First-principles data

compound; symmetry; case; functional; remark; result; observed
Ca8La8Co7Nb8VO48; P1, No. 1; -; r2SCAN+U; -; incompressibility 159 GPa; -
YHfF7; P21, No. 4; -; r2SCAN meta-GGA; -; electronic dielectric permittivity ε_el (r2SCAN meta-GGA) 2.19; -
Rb6SeI4; R-3c, No. 167; -; r2SCAN meta-GGA; -; "ρ 3.38 g/cm3; energy relative to competing phases 49 meV atom⁻¹; energy of cohesion 2.65 eV per atom"; -
ThOSe; P4/nmm, No. 129; (001) facet; band alignment (HSE06, as a correction to r2SCAN+rVV10); -; "barrier height min(Φ_e, Φ_h) from CdTe at the HSE06 level -0.71 eV; HSE06 valence band offset (hole barrier) from CdTe at the most stable surface 0.69 eV; electron injection barrier from CdTe at the most stable face (HSE06) -0.71 eV"; -
KLaSi(CN2)4; P21212, No. 18; -; HSE06 hybrid DFT; -; computed smallest direct band-gap energy E_g,dir 5.35 eV; -
Cd2SnGeAs4; I-4, No. 82; Li at an interstitial site; the study of a defect (r2SCAN+rVV10, against HSE06's band edges); -; "defect formation energy for a midgap Fermi level, minimized over the allowed atomic chemical potentials 0.27 eV; interstitial formation energy at mid-gap (elemental reference) -1.03 eV"; -
Ag(NO3)2; C2/c; double counting: following, kelvin: 600; r2SCAN+DMFT at 600 K, paramagnetic; -; "DMFT-calculated electronic gap of the paramagnet 1.5 eV; largest long-lived local moment along one axis in paramagnetic DMFT 0.74 μ_B; maximum DMFT instantaneous local moment √⟨m_z²⟩ 0.87 μ_B"; -
WS7F48; Im-3m; -; rev-vdW-DF2; -; "ρ 2.58 g/cm3; energy relative to competing phases 10 meV atom⁻¹"; -
Ag2MgGeO4; I-4, No. 82; -; TASK; -; computed offset of the lowest direct gap above the band gap from the TASK meta-GGA 0.17 eV; -
LaSnBi; P4/nmm, No. 129; (001) facet; r2SCAN+rVV10; -; surface energy per unit area 0.6 J m-2; -
YHf2B6; P6/mmm, No. 191; -; DFT (PBEsol); -; incompressibility 228 GPa; -
ZrTi2O; Cmmm, No. 65; (021) facet; RPBE; -; "RPBE adsorption energy of H -1.04 eV; RPBE adsorption energy of OH -2.119 eV; H adsorption energy minus OH adsorption energy (RPBE) 1.07 eV"; -
CsErZnSe3; Cmcm, No. 63; -; r2SCAN meta-GGA; 4f moments left out; net magnetization 0.0 μB/atom; -
Mn2V3O8; C2/m, No. 12; (111) facet; r2SCAN meta-GGA; -; surface energy per unit area 0.8 J m-2; -
orthorhombic TbCoO3; -; -; r2SCAN meta-GGA; -; "elastic shear modulus 107 GPa; Young's modulus (Y) 275 GPa"; -
SrPd6HgBi4; P-1; (100) surface; r2SCAN meta-GGA; -; surface energy per unit area 0.6 J m-2; -
ScAl7Ta16O48; Fmmm, No. 69; -; r2SCAN meta-GGA; -; net magnetization 0.0 μB/atom; -
rutile GeO2; -; -; r2SCAN meta-GGA; -; atomic volume 9 Å³/atom; volume = 9.23 Å³/atom (diffraction)
ZrFeSi; Pnma; -; r2SCAN meta-GGA; -; net magnetization 0.7 μB/atom; -
Nb10Ge6C; P-31m, No. 162; -; r2SCAN meta-GGA; -; "ρ 8.43 g/cm3; energy relative to competing phases -25 meV atom⁻¹; energy of cohesion 6.19 eV per atom; total density of states (TDOS) at E_F 0.55 per eV per atom"; -
Ti5Si; R32, No. 155; -; DFT-LDA; -; "elastic shear modulus 53 GPa; Young's modulus (Y) 142 GPa"; -
Ag13Zn2; C2/m, No. 12; -; r2SCAN meta-GGA; -; formation energy per atom 0.0 eV per atom; -
Ti3GaC; Cmcm; (150) surface; r2SCAN meta-GGA; -; surface energy per unit area 2.2 J m-2; -
FeAl3Si2; Pbcn, No. 60; -; DFT (PBEsol); -; net magnetization 0.0 μB/atom; -
Ag2MgSiSe4; I-42m, No. 121; -; HSE06 hybrid DFT; -; "computed smallest direct band-gap energy E_g,dir 1.86 eV; computed fundamental gap including spin–orbit effects 1.78 eV"; -
6H-Ba4Ta2O9; P63/m, No. 176; O self-interstitial; r2SCAN meta-GGA; -; "O–host binding energy for a single guest atom -0.27 eV; relaxation volume Ω_rel of an interstitial oxygen atom 2.1 Å³; change in total magnetic moment of the cell on adding one O atom 0.00 μ_B"; -
KNaGdTaO5; P4/nmm, No. 129; (111) facet, slab: large; the study of adsorption in HSE06 (starting from r2SCAN's structures); -; E_ads of OH (HSE06) 1.02 eV; -
fcc RhH; -; -; r2SCAN meta-GGA; -; formation energy per atom 0.1 eV per atom; -
TiPt6Ga; P4/mmm, No. 123; -; r2SCAN meta-GGA; -; atomic volume 15 Å³/atom; -
LuAlSi; Cmcm, No. 63; -; r2SCAN meta-GGA; -; "ρ 6.92 g/cm3; energy relative to competing phases -8 meV atom⁻¹; energy of cohesion 4.81 eV per atom; total density of states (TDOS) at E_F 0.26 per eV per atom"; -
Ge11CN16; Pm, No. 6; (100) facet; r2SCAN meta-GGA; -; surface energy per unit area 1.2 J m-2; -
HfZr3O8; I-42m, No. 121; -; HSE06 hybrid DFT; -; "computed smallest direct band-gap energy E_g,dir 5.89 eV; ρ 7.21 g/cm3; energy relative to competing phases 37 meV atom⁻¹"; -